When hexagonal Ta2CdC [P63/mmc, no. 194] is calculated with HSE06, the calculated band gap is 0.00 eV.
When tetragonal La4P3Se [I4/mmm, no. 139] is calculated with HSE12s, the calculated band gap is 0.00 eV.
We ran PBEsol+SOC on RhCu2 [C2/m] and found that its calculated band gap is 0.00 eV.
We ran LDA on orthorhombic LaSO [Cmce, no. 64] and found that its calculated band gap is 1.35 eV. As measured, it has a band gap of 2.56 eV (powder, diffuse reflectance).